Calculated properties

| crystal | space group | case | functional | computed band gap [eV] | expt. |
|---|---|---|---|---|---|
| Cu7Sn3 | C2/m | -1.5% strain applied along the [001] axis | HSE | 0.00 | - |
| BaRh2S6 | P-31m | - | DFT-LDA | 0.00 | - |
| Rh6Al5Ga3 | Pm | - | r²SCAN | 0.00 | - |
| MgSnS3 | C2/c | - | r²SCAN | 1.51 | - |
| ordered La3In0.5Ga0.5 | P-6m2 | - | GGA-PBEsol | 0.00 | - |
| HfSn2 | Cmcm | +3% shear strain between [001] and [010] | WC | 0.00 | - |
| HfV2WO10 | P4 | P = 10 GPa | MS-PBEl | 1.27 | - |
| LaSc3As4Se4 | Pm | +2.25% biaxial strain in the (010) plane | M06 | 1.08 | - |
| Co6Mg3Al2Si | Immm | P = 1.5 GPa | HSE | 0.00 | - |
| Mg4Au3In | R-3m | - | r²SCAN | 0.00 | - |
| FeTi2Te4 | C2/m | - | HSEsol+SOC | 0.00 | - |
| Ti (titanium) | Fd-3m | - | r2SCAN+SOC | 0.00 | Ti (P63/mmc): band gap 0 eV (a metal, no gap) |
| VWO5 | C2/c | - | HSE | 0.00 | - |
| baddeleyite-type titania | - | +3% strain applied along the [010] axis | PBE0 | 4.53 | unstrained TiO2 (phase not stated): band gap 3.05 eV (above 800 K) |
| VPbGe | P3_112 | - | MS1 | 0.00 | - |
| RuCoNi2Si8 | R-3m | at 3 GPa | r2SCAN+rVV10+SOC | 0.00 | - |
| C2N2S4 | P2_1/c | - | optB86b-vdW | 2.73 | - |
| Na3TaF8 (sodium octafluorotantalate) | C2/c | (100)-plane biaxial strain: -1% | evGW0@r2SCAN | 10.06 | - |
| YRu3AlSn | P63/mmc | +3.6% biaxial strain in the (0001) plane | r²SCAN | 0.00 | - |
| ordered TiReS3.5Te0.5 | Pm | cell parameters taken from W2Re2S7Te | HSE06+D3(BJ) | 0.00 | - |
| Ag5Al6 | Immm | cell parameters taken from Ir5Al6 | HSE | 0.00 | - |
| BaPtS3 | P63/mmc | - | GW (G0W0 from r2SCAN) | 1.81 | - |
| Hf8Ni4As3P | Cm | +1.5% biaxial strain in the (001) plane, other dimensions held | rev-vdW-DF2 | 0.00 | - |
| FeCo2Pt4Ni | P2/m | +1% biaxial strain in the (100) plane | PBEsol+DMFT | 0.00 | - |
| ordered NbReSe2.5Te1.5 | P3m1 | - | GAM | 0.00 | - |
| Hf4Ru5In | P4/mmm | - | HSE | 0.00 | - |
| YBa2Ag3O6 | P4/mmm | at 12 GPa | HSE | 0.00 | - |
| Ga3BPAs2Sb | P1 | - | HSE | 1.11 | - |
| PdNi5Te6Se2 | R3m | (0001)-plane biaxial strain: +1% | r²SCAN | 0.00 | - |
| TaCo5 | C2/m | - | HSE | 0.00 | - |
| TaNb5C3Te6 | Cm | cell parameters taken from TaNb5C3Se6 | rev-vdW-DF2 | 0.00 | - |
| Zn4NiAuGa2 | P4/mmm | on the lattice of Zn4NiCuGa2 | DFT-LDA | 0.00 | - |